Simulation summary

CHGNet 0.3.0 (machine-learned potential) run on sphalerite (zinc(II) sulfide), (001) biaxial strain, ε = -1% finished: volume = 20.1 Å³ per atom [measured: unstrained ZnS (F-43m): volume = 19.78 Å³/atom (diffraction)]
DFT (PBEsol) run on ordered K₀.₅Na₀.₅TaS₃ [P4/mmm, #123], external pressure of 2 GPa finished: volume = 21.6 Å³ per atom
DFT (r2SCAN) run on ordered ZnS₀.₅Se₀.₅ [P3m1, #156], (0001) biaxial strain, ε = +1% finished: volume = 21.3 Å³ per atom
DFT (PBE) run on Ir₂Pt₂AlAs [P4mm, #99] finished: volume = 15.9 Å³ per atom
CHGNet 0.3.0 (machine-learned potential) run on Ni₃Fe [I4/mmm, #139], (001) biaxial strain, ε = -2.4% finished: volume = 10.8 Å³ per atom [measured: unstrained Ni3Fe (Pm-3m): volume = 11.14 Å³/atom (diffraction)]
DFT (PBE) run on AlSi₃ [P-6m2, #187] finished: volume = 14.9 Å³ per atom
DFT (PBE) run on In2AlGaP3As [Pmm2], at 1 GPa finished: volume = 23.8 Å³ per atom
RPBE run on NaAgClBr [R3m, #160], (0001) biaxial strain, ε = +0.75% finished: volume = 26.7 Å³ per atom